First-principles data

When Rh2S3 (space group Pbcn) is calculated with r2SCAN meta-GGA, the length of lattice vector a is 8.514 Å and the lattice constant c is 6.164 Å. As measured, it has a = 8.462, b = 5.985, c = 6.138 Å (diffraction, on the paper's own axes).